Calculated properties

Within DFT-r2SCAN, Dy6Ni16Al7 intermetallic (Fm-3m, #225) (remark: 4f moments left out) is found to have a maximum on-site magnetic moment of 0.05 Bohr magnetons, a magnetisation μ_0M of 0.03 T, a magnitude of the spin polarization at the Fermi level of 2 % and an energetic preference for ferromagnetism over the lowest-lying alternative ordering of 8.6 meV per magnetic atom.
the strontium gold tantalum oxide Sr7AuTa32O88 (C2, #5) was studied in DFT-r2SCAN (remark: the magnetic order is undecided), where its maximum on-site magnetic moment equals 0.40 Bohr magnetons and its magnetisation μ_0M equals 0.01 T.
the iron cobalt gallium antimonide Fe4Co2GaSb2 (Cmcm, #63) was studied in DFT-r2SCAN, where its maximum on-site magnetic moment equals 2.94 Bohr magnetons, its magnetisation μ_0M equals 1.21 T and its magnitude of the spin polarization at the Fermi level equals 24 %.
Ni3Cu2Pb intermetallic (P4/nmm, #129) was studied in DFT-r2SCAN (remark: the magnetic order is undecided), where its maximum on-site magnetic moment equals 0.81 Bohr magnetons, its magnetisation μ_0M equals 0.25 T, its magnitude of the spin polarization at the Fermi level equals 42 % and its energetic preference for ferromagnetism over the lowest-lying alternative ordering equals 1 meV per magnetic atom.
Within PBE0, the chromium vanadium fluoride CrV5F24 (P-1, #2) (remark: the magnetic order is undecided) is found to have a maximum on-site magnetic moment of 1.57 Bohr magnetons and a magnetisation μ_0M of 0.03 T.
Gd15NaO48PTi15 (P1, #1) was studied in r2SCAN+U, where its maximum on-site magnetic moment equals 6.85 Bohr magnetons, its magnetisation μ_0M equals 1.11 T and its energetic preference for ferromagnetism over the lowest-lying alternative ordering equals -23 meV per magnetic atom.
Within r2SCANh, Ca16La7BeSb8O48 (P1) (remark: the magnetic order is undecided) is found to have a maximum on-site magnetic moment of 0.68 Bohr magnetons and a magnetisation μ_0M of 0.01 T.
the iron nickel boride FeNiB (C2, #5) was studied in DFT-r2SCAN (remark: the magnetic order is undecided), where its maximum on-site magnetic moment equals 2.43 Bohr magnetons, its magnetisation μ_0M equals 1.10 T, its magnitude of the spin polarization at the Fermi level equals 43 % and its energetic preference for ferromagnetism over the lowest-lying alternative ordering equals 1 meV per magnetic atom.
Within r2SCAN+U, Li3MnScTiO6 (C2) (remark: the magnetic order is undecided) is found to have a maximum on-site magnetic moment of 4.21 Bohr magnetons, a magnetisation μ_0M of 0.00 T and an energetic preference for ferromagnetism over the lowest-lying alternative ordering of 0.0 meV per magnetic atom.
the cesium scandium thorium telluride CsSc2ThTe2 (P4mm, #99) was studied in DFT-r2SCAN, where its maximum on-site magnetic moment equals 0.63 Bohr magnetons, its magnetisation μ_0M equals 0.00 T, its magnitude of the spin polarization at the Fermi level equals 0.00 % and its energetic preference for ferromagnetism over the lowest-lying alternative ordering equals -66 meV per magnetic atom.
Within DFT-r2SCAN, FeNi15Cu4 (P4/n) (remark: the magnetic order is undecided) is found to have a maximum on-site magnetic moment of 3.11 Bohr magnetons, a magnetisation μ_0M of 0.74 T, a magnitude of the spin polarization at the Fermi level of 70 % and an energetic preference for ferromagnetism over the lowest-lying alternative ordering of 4 meV per magnetic atom.
the vanadium cobalt germanide VCoGe (Pnma, #62) was studied in DFT-r2SCAN, where its maximum on-site magnetic moment equals 1.51 Bohr magnetons, its magnetisation μ_0M equals 0.00 T, its magnitude of the spin polarization at the Fermi level equals 0.00 % and its energetic preference for ferromagnetism over the lowest-lying alternative ordering equals -36 meV per magnetic atom.
Within DFT-r2SCAN, FePd3Pb (I4/mmm) (remark: the magnetic order is undecided) is found to have a maximum on-site magnetic moment of 3.43 Bohr magnetons, a magnetisation μ_0M of 0.00 T, a magnitude of the spin polarization at the Fermi level of 0.00 % and an energetic preference for ferromagnetism over the lowest-lying alternative ordering of -4 meV per magnetic atom.
Within DFT-r2SCAN, the titanium vanadium cobalt germanide Ti47VCoGe47 (Pm, #6) (remark: the magnetic order is undecided) is found to have a maximum on-site magnetic moment of 1.21 Bohr magnetons, a magnetisation μ_0M of 0.01 T and a magnitude of the spin polarization at the Fermi level of 9 %.
Y6Ni23 (Fm-3m) was studied in DFT-r2SCAN, where its maximum on-site magnetic moment equals 0.58 Bohr magnetons, its magnetisation μ_0M equals 0.19 T, its magnitude of the spin polarization at the Fermi level equals 49 % and its energetic preference for ferromagnetism over the lowest-lying alternative ordering equals 12 meV per magnetic atom.
Mg2CoNiIr2 intermetallic (Ama2, #40) was studied in DFT-r2SCAN, where its maximum on-site magnetic moment equals 1.73 Bohr magnetons and its energetic preference for ferromagnetism over the lowest-lying alternative ordering equals -58 meV per magnetic atom.
Within DFT-HSE06, the ytterbium aluminum vanadium oxide YbAlV2O8 (C2/m, #12) (remark: the magnetic order is undecided) is found to have a maximum on-site magnetic moment of 0.98 Bohr magnetons, a magnetisation μ_0M of 0.00 T and an energetic preference for ferromagnetism over the lowest-lying alternative ordering of 0.0 meV per magnetic atom.
Mn3O12Ra2Rb2Te (P-3m1, #164) was studied in r2SCAN+U, where its maximum on-site magnetic moment equals 2.55 Bohr magnetons, its magnetisation μ_0M equals 0.00 T and its energetic preference for ferromagnetism over the lowest-lying alternative ordering equals -98 meV per magnetic atom.
Within r2SCAN+rVV10, the dysprosium osmium oxide Dy6OsO12 (R-3, #148) (remark: 4f moments left out; the magnetic order is undecided) is found to have a maximum on-site magnetic moment of 0.91 Bohr magnetons, a magnetisation μ_0M of 0.09 T and an energetic preference for ferromagnetism over the lowest-lying alternative ordering of 1 meV per magnetic atom.
Within B3LYP, Ni2SiO4 (Fd-3m) is found to have a maximum on-site magnetic moment of 1.69 Bohr magnetons, a magnetisation μ_0M of 0.00 T and an energetic preference for ferromagnetism over the lowest-lying alternative ordering of -1 meV per magnetic atom. Experimentally, Ni2SiO4 (Pnma) has an ordered moment of 2.08 μB (for Ni, the larger of two sites' moments, at 2 K, by neutron diffraction, on a powder).
Within DFT-r2SCAN, Ag7GdSe8Sn3Te4Zn (P1, #1) (remark: the magnetic order is undecided) is found to have a maximum on-site magnetic moment of 6.99 Bohr magnetons, a magnetisation μ_0M of 0.12 T and an energetic preference for ferromagnetism over the lowest-lying alternative ordering of 0.0 meV per magnetic atom.
Within DFT-r2SCAN, the strontium manganese tantalum oxide Sr2MnTaO6 (I4/m, #87) is found to have a maximum on-site magnetic moment of 3.22 Bohr magnetons, a magnetisation μ_0M of 0.00 T and an energetic preference for ferromagnetism over the lowest-lying alternative ordering of -9 meV per magnetic atom.
Within revTPSS, Yb3InO (Pm-3m) is found to have a maximum on-site magnetic moment of 0.25 Bohr magnetons, a magnetisation μ_0M of 0.10 T, a magnitude of the spin polarization at the Fermi level of 91 % and an energetic preference for ferromagnetism over the lowest-lying alternative ordering of 9 meV per magnetic atom.
Within r2SCAN+rVV10, vanadium(IV) sulfide (P63/mmc, #194) (remark: the magnetic order is undecided) is found to have a maximum on-site magnetic moment of 0.90 Bohr magnetons, a magnetisation μ_0M of 0.21 T, a magnitude of the spin polarization at the Fermi level of 29 % and an energetic preference for ferromagnetism over the lowest-lying alternative ordering of 0.0 meV per magnetic atom.